Computed values

## smithsonite (zinc(II) carbonate), +1.5% biaxial strain in the (0001) plane
WC results
computed minimum vertical band gap: 4.741 eV

## marcasite-type osmium diantimonide, +2% uniaxial strain along [100], other dimensions held
DFT-PBEsol results
remark: without LO-TO splitting
highest optical phonon frequency at Γ: 227 cm-1

## Al1 Ga1 N1 P1 (#6)
DFT-PBEsol results
average volume per atom: 15 Å³/atom

## C7 Pb1 Si6 (#160)
revPBE results
density of electronic states g(E) within roughly 0.4 eV on either side of the Fermi level: 0.035 states/eV per atom

## ordered Zr$_{0.25}$Ti$_{0.75}$O$_{2}$ (#71), +2% biaxial strain in the (001) plane
DFT-PBE results
m$_{h}$* (harmonic average over directions): 2.224 m_0

## half-Heusler ScPtSb
PET-OMat-S (machine-learned potential) results
bulk modulus B$_{0}$: 108 GPa

## fcc elemental tin, -2.4% uniaxial strain along [111]
DFT (LDA) results
remark: doubtful: the k-mesh, or the interpolation on it, may be too coarse
energy difference ΔE with respect to the unstrained lattice: -3.352 meV per atom
longitudinal stress in uniaxial tension (+) or compression (−): 0.745 GPa

## YScGaN3 (Imm2), on the lattice of YScAlN3
DFT-r2SCAN results
m$_{h}$* (harmonic average over directions): 0.466 m_0

## Co1 Fe1 Pt1 (#156)
EAM (force field) results
frequency of the lowest Γ-point optical mode (negative values denote imaginary frequencies): 75.55 cm-1

## In1 Pb4 Te5 (#139)
DFT-r2SCAN results
remark: doubtful: the k-mesh, or the interpolation on it, may be too coarse
density of electronic states g(E) within roughly 0.2 eV on either side of the Fermi level: 0.147 states/eV per atom

## w-indium mononitride, +3.6% shear strain between [0001] and [1-100]
DFT-PBEsol results
frequency of the lowest Γ-point optical mode (negative values denote imaginary frequencies): 83.39 cm-1

## O2 Pb1 Sn1, freestanding sheet, +2% uniaxial strain in its plane, at right angles to a shortest lattice vector
MS2 results
ionization potential (IP): 4.8 eV

## aluminium oxide (Al$_{2}$O$_{3}$) (#160)
DFT-r2SCAN results
remark: doubtful: it includes the strain energy of another functional's geometry
total energy with respect to the C2/m structure: 86.25 meV per atom

## Ge1 Si1 Ta1 Ti1 (#47)
PET-OMAD-S (machine-learned potential) results
remark: without LO-TO splitting
highest optical phonon frequency at Γ: 372 cm-1

## Lu8CoIn3 (P63mc)
DFT-PBE results
a-axis lattice constant: 10.14 Å
lattice parameter c: 6.870 Å
expt.: a = 10.117, c = 6.798 Å (X-ray powder diffraction)

## ordered In$_{0.5}$Ga$_{0.5}$N (#156), -4.5% uniaxial strain along [1-100]
DFT-r2SCAN results
energy difference ΔE with respect to the unstrained lattice: 17.43 meV per atom
longitudinal stress in uniaxial tension (+) or compression (−): -8.954 GPa

## Bi1 Sb1 Se1 Te2 (#12)
rev-vdW-DF2 results
average volume per atom: 32 Å³/atom

## Mo1 Se1 Te1, freestanding sheet, -3% uniaxial strain along a shortest lattice vector
DFT-PBE results
energy difference ΔE with respect to the unstrained lattice: 9.939 meV per atom
uniaxial stress (tension positive): -3.144 N/m

## Bi1 Fe2 O6 Sc1 (#146), +1.5% biaxial strain in the (0001) plane
DFT-PBEsol results
average volume per atom: 11 Å³/atom

## Ge6 Pb1 Si1 (#38), +1.6% uniaxial strain along [010]
SCAN results
remark: doubtful: the k-mesh, or the interpolation on it, may be too coarse
density of electronic states g(E) within roughly 0.2 eV on either side of the Fermi level: 0.082 states/eV per atom

## cadmium(II) telluride (CdTe) (#194), at 1 GPa
PET-OMat-S (machine-learned potential) results
average volume per atom: 29 Å³/atom
expt.: CdTe (F-43m) at ambient pressure: volume 34.01 Å³/atom (diffraction)

## ordered MoSe$_{0.5}$Te$_{1.5}$, freestanding sheet, +1% uniaxial strain along a shortest lattice vector, other dimensions held
WC results
remark: doubtful
ionization potential (IP): 5.1 eV

## cubic barium titanium oxide (#221)
B3LYP results
computed band gap: 3.6 eV
expt.: band gap 3.41 eV (thermal gap from high-temperature equilibrium conductivity (above 600 C), conductivity minimum vs PO2)

## KNbO3 (Pm-3m)
DFT-PBE results
average volume per atom: 13 Å³/atom
expt.: KNbO3 (P4mm): volume 12.98 Å³/atom (diffraction)

## Fe1 Mn1 P2 (#8)
DFT-PBEsol results
magnetic moment: 0.1 μB/atom

## ordered K$_{0.5}$Na$_{0.5}$I (#166)
GW (G0W0 from PBE) results
computed minimum vertical band gap: 5.947 eV

## Ca1 Cl4 Ge1 (#129)
rev-vdW-DF2 results
computed minimum vertical band gap: 3.229 eV

## Eu1 Hf1 K1 Nb1 O6 (#216)
DFT-PBEsol results
magnetic moment: 0.7 μB/atom

## MoP (P-6m2), -2.4% biaxial strain in the (0001) plane
PET-MAD-S 1.6 (machine-learned potential) results
remark: without LO-TO splitting
highest optical phonon frequency at Γ: 373 cm-1
expt.: unstrained MoP (P-6m2): highest zone-centre phonon 409 cm⁻¹ (single crystal, Raman at room temperature)

## alpha-CsPbI3 (Pm-3m), at 4 GPa
DFT (LDA) results
average volume per atom: 40 Å³/atom
expt.: CsPbI3 (Pnma) at ambient pressure: volume 44.51 Å³/atom (295 K, diffraction)

## Al1 La2 Mn1 O6 (#123)
SCAN results
density of electronic states g(E) within roughly 0.2 eV on either side of the Fermi level: 0.080 states/eV per atom
highest spin moment of any atom: 3.652 μ_B

## InGa3Se4 (P3m1)
optB88-vdW results
remark: doubtful: it includes the strain energy of another functional's geometry
formation energy: -0.6 eV atom⁻¹